WC predicts that tetragonal Pt2CuAl (P4/mmm) has a density of electronic states g(E) within roughly 0.4 eV on either side of the Fermi level of 0.217 states/eV per atom.
PBE predicts that an As substitutional on S (site 1 of 4) in monoclinic Cd2Be3S4Te (Cm) (substitution level 1/12) has a substitutional energy of 1.61 eV.
PET-OMat-S (machine-learned potential) predicts that rhombohedral ordered Hg0.8Zn0.2Se0.2Te0.8 (R3m) has an arithmetic mean of the Voigt and Reuss shear moduli of 15.33 GPa, a Hill Young's modulus EH of 40.28 GPa, an elastic modulus C11 of 60.05 GPa, an elastic modulus C12 of 25.39 GPa, an elastic modulus C13 of 21.77 GPa and an elastic modulus C33 of 66.08 GPa.
r2SCAN predicts that EuAu5 (P6/mmm) has a magnetic moment of 1.18 Bohr magnetons per atom. Experimentally, it has a saturation moment per atom of 1.167 μB (single crystal, 2 K, saturation magnetisation).
SCAN predicts that orthorhombic SnBi2Se2S (Imm2) (remark: doubtful: it includes the strain energy of another functional's geometry) has a mixing energy relative to SnBi2Se3 and SnBi2S3 in the Immm structure of 8.525 meV atom⁻¹.
GFN1-xTB (tight binding) predicts that Si3GeC2 (P21) has a cell volume per atom of 15.6 A^3/atom.
rev-vdW-DF2 predicts that an atomically thin sheet of 3R-MoTe2 (N = 4 layers) has a cleavage energy Ecl of 0.39 J/m2.
PBE gives NaLi2N3C3O3 (Cm) a B0 of 18 GPa.
PBE gives a (11-20) slab of rhombohedral LiMgH3 (R3c) (5.0 Å thick film) an E_vac − E_CBM of 2.18 eV.
PET-MAD-S 1.6 (machine-learned potential) gives rhombohedral InGaNAs (R3m) an elastic modulus C44 of 31.29 GPa.
PBEsol gives a Ge substitutional on Ga in tetragonal ZnAlGaSe4 (I-4) (substitution level 1/5) a net spin magnetic moment per cell of 1 Bohr magnetons and a maximum local spin moment of 0.148 Bohr magnetons.
PBE+D3(BJ) predicts that the neutral S vacancy in monoclinic PtSSe (C2/m) (36 atoms/cell) has an average outward displacement of the defect's nearest neighbors of -0.006 Å and a largest displacement magnitude among host-lattice atoms of 0.086 Å.
PBEsol gives an atomically thin sheet of Al4TeSeSO an E_f of -0.91 eV per atom.
PBEsol gives a (110) slab of rocksalt InN (Fm-3m) (9.9 Å thick film) an E_surf of 1.66 J/m2.
HSE06 predicts that trigonal Sn5SiGe6 (P3m1) has a calculated E_gap (HOMO-LUMO) of 0.000 eV.
PBEsol predicts that Sb substituting for Te in a sheet of B2CTe (11.1% Sb) has a thickness between the outermost atoms of 3.304 Å, an average distance from the dopant site to its 3 nearest neighbors of 2.298 Å and a relative variation of the area per atom of -1.178 %.